Q: What does PBE give for R8 silicon [R-3] ([0001] axis strained uniaxially by +0.5%)?
A: The strain averaged over the two transverse directions is -0.089 %.

Task: estimate the PBE result for trigonal calcium gallium tin hydride CaGaSnH [P3m1].
Answer: wavenumber of the lowest-lying optical phonon at the Brillouin zone centre (negative if imaginary) 117.3 1/cm

Task: estimate the LDA result for hexagonal silica (SiO2) [P6222].
Answer: theoretical E_g (direct) 5.793 eV
Measurements on SiO2 (P42/mnm) find an optical gap of 8.75 eV (single crystal, 290 K, optical absorption threshold).

Q: What does r2SCAN give for cubic strontium titanium tin oxide Sr2TiSnO6 [Fm-3m]?
A: The cell volume per atom is 12.7 Å3/atom.